F6HfK2 in C2/c by LDA -> V/N 13.2 Å^3/atom
BaPbHf2O6 in P4/mmm, +0.75% biaxial strain in the (110) plane by PBEsol (remark: doubtful) -> harmonic mean of the directional hole effective masses 1.504 m_e
hexagonal close-packed Y, uniaxially strained by +1.5% along [11-20], zero transverse strain by LDA (remark: without LO-TO splitting) -> maximum zone-center phonon frequency (no LO-TO splitting) 153 1/cm
GaInO3 in C2/m, under an applied pressure of 16 GPa by MACE-MPA-0 (machine-learned potential) -> V/N 10.8 Å^3/atom; vs measured: GaInO3 (P63/mmc) at ambient pressure: volume = 11.42 Å³/atom (diffraction)